Computed values

Crystal; Case; Method; min. E_g^dir (G0W0, r2SCAN start) [eV]; Energy of the minimum direct gap above E_g in r²SCAN-based G₀W₀ [eV]; experimental value
fergusonite LaNbO4; start: r²SCAN; G0W0@r²SCAN; 5.90; 0.06; band gap 4.35 eV (monoclinic fergusonite, powder, UV-vis diffuse reflectance)